r2SCAN meta-GGA gives WN (space group I41md) an electronic DOS in a window of about ±0.2 eV centered on the Fermi energy of 0.353 states/eV per atom and a mean Fermi speed of 6.181 10⁵ m/s.

HSEsol predicts that InBr (space group Cmcm) (-3% biaxial strain in the (010) plane) has a theoretical E_gap of 0.7 eV. As measured, unstrained InBr (Cmcm) has a band gap of 2.13 eV (single crystal, 2 K, wavelength-modulated absorption).